Computed values

| crystal | symmetry | system | method | remark | IP [eV] | experimental value |
|---|---|---|---|---|---|---|
| PbSeO$_3$ | P2$_1$/m, No. 11 | 2D sheet, 2 layers | rVV10 | - | 6.03 | - |
| antifluorite Li$_2$Se(110) | Fm$\bar{3}$m, No. 225 | 4.3 Å film | HSE06@PBE | - | 5.82 | - |
| Li$_2$O(111) | Fm$\bar{3}$m, No. 225 | 7.9 Å film | PBEsol | - | 3.96 | - |
| Cs$_2$TiBrICl$_4$(100) | I4mm, No. 107 | 14.8 Å film | LDA | - | 6.26 | - |
| Cd3SeTe2 | Imm2 | (100) surface, 6.8 Å film | WC | - | 5.39 | - |
| Zr4N4Cl3I | - | sheet | PBE | doubtful | 6.59 | - |
| CdHg$_4$Se$_5$(100) | I$\bar{4}$m2, No. 119 | 6.6 Å film | r2SCAN+D3(BJ) | - | 5.57 | - |
| ZnO(10$\bar{1}$0) | - | 5.7 Å film | PBE+D3 | - | 5.85 | ionisation energy = 8 eV ((10-10) face) |